First-principles data

Mn₂Rh₃Ge (P6₃/mmc, no. 194) was studied in PET-OMat-S (machine-learned potential) (remark: not the ground state), where its volume equals 15.2 Å³ per atom.

Within SG4, TiSi (Cmmm, no. 65) (+1% uniaxial strain along [001]) is found to have a volume of 14.1 Å³ per atom.

CsNa₂NbO₄ (I4̄2m, no. 121) was studied in PBEsol, where its volume equals 17.7 Å³ per atom.

As measured, unstrained Zr3GeO8 (I-42m) has a volume of 10.91 Å³/atom (diffraction). Within PET-OMAD-S (machine-learned potential), Zr₃GeO₈ (I4̄2m, no. 121) (+0.8% uniaxial strain along [001]) is found to have a volume of 10.9 Å³ per atom.

Within PBEsol, Cs₃Tl₂GaO₆ (C2/m, no. 12) is found to have a volume of 16.7 Å³ per atom.

AlMo (I4₁/amd, no. 141) was studied in PBEsol, where its volume equals 14.7 Å³ per atom.

Within r²SCAN, Cu₂ZnSi₂ (C2/m, no. 12) is found to have a volume of 14.6 Å³ per atom.

C₈H₂F₄S₄ (C2/m, no. 12) (at 4.5 GPa) was studied in r2SCAN+D3(BJ), where its volume equals 13.3 Å³ per atom.

When unstrained LaCuO2 (R-3m) is measured, the volume is 18.10 Å³/atom (diffraction). 3R-LaCuO₂ (+1.5% biaxial strain in the (11-20) plane) was studied in PBEsol, where its volume equals 18.0 Å³ per atom.

Pd₂Pt₆In (Imm2, no. 44) (+0.75% biaxial strain in the (100) plane) was studied in SevenNet-l3i5 (machine-learned potential), where its volume equals 16.1 Å³ per atom.

Pt₆GaGe (I4̄2m, no. 121) (+0.8% biaxial strain in the (001) plane) was studied in r²SCAN, where its volume equals 15.2 Å³ per atom.

Within r²SCAN, Ta₃W₂Mo (Cmmm, no. 65) is found to have a volume of 16.8 Å³ per atom.

Within PBEsol, Ba2GdSbO6 (Fm-3m) is found to have a volume of 15.1 Å³ per atom.

ScAgZn₆ (P4/mmm, no. 123) was studied in PBEsol, where its volume equals 15.2 Å³ per atom.

Within PET-MAD-S 1.6 (machine-learned potential), Hf3Co6B3Si2Ge (Fmm2) is found to have a volume of 11.7 Å³ per atom.

Within PBEsol, Ba₃Zn₂Sn₄ (C2/m, no. 12) is found to have a volume of 31.5 Å³ per atom.

Ga₂Sn₄BiAs (Aem2, no. 39) (+1.2% biaxial strain in the (001) plane) was studied in r²SCAN, where its volume equals 31.9 Å³ per atom.

Cd6Si2NF (Fm-3m) was studied in PET-MAD-S 1.6 (machine-learned potential), where its volume equals 19.3 Å³ per atom.

Rb₂K₂Ag₂AsP (P1, no. 1) was studied in r²SCAN, where its volume equals 30.5 Å³ per atom.

As measured, unstrained Ti3NiS6 (R-3) has a volume of 16.95 Å³/atom (diffraction). Within BEEF-vdW, Ti₃NiS₆ (R3̄, no. 148) (-0.8% biaxial strain in the (0001) plane) is found to have a volume of 17.0 Å³ per atom.

Within r2SCAN+D3(BJ), C₄Cl₃CoO₄Ge (R3, no. 146) is found to have a volume of 19.1 Å³ per atom.

Experiment gives C4H3Cl2NS (P21/c) a volume of 15.05 Å³/atom (293 K, diffraction). C₄H₃Cl₂NS (P2₁/c, no. 14) was studied in LDA, where its volume equals 12.9 Å³ per atom.

RuCo₃NiAg₃ (P1, no. 1) (P1 order with 47% unlike pairs) was studied in r²SCAN (remark: doubtful), where its volume equals 13.8 Å³ per atom.

Within r²SCAN, ZrTiSi (P4/nmm, no. 129) is found to have a volume of 17.9 Å³ per atom.

ZnSc₄As₄S (R3m, no. 160) was studied in PET-OMAD-S (machine-learned potential), where its volume equals 25.9 Å³ per atom.

Within HSE06, MgHg₂Be₂Se₅ (I4̄m2, no. 119) is found to have a volume of 23.4 Å³ per atom.

Measurements on Na3AlF6 (P21/c) at ambient pressure find a volume of 11.74 Å³/atom (diffraction). Na₃AlF₆ (I4/mmm, no. 139) (at 15 GPa) was studied in TPSS, where its volume equals 11.8 Å³ per atom.

Within PBEsol, ZrS2 (Pca21) is found to have a volume of 19.4 Å³ per atom.

Within LDA, CoPd₃ (I4/mmm, no. 139) is found to have a volume of 13.3 Å³ per atom.

Within HISS, V₃Co (Pm3̄n, no. 223) (-2% biaxial strain in the (110) plane) is found to have a volume of 11.6 Å³ per atom.

Within PET-MAD-S 1.6 (machine-learned potential), La3Sb2Te (P63/mmc) is found to have a volume of 35.2 Å³ per atom.

Within HSE06, Ti₃Si₅Ge (C2, no. 5) (-0.75% uniaxial strain along [100]) is found to have a volume of 14.1 Å³ per atom.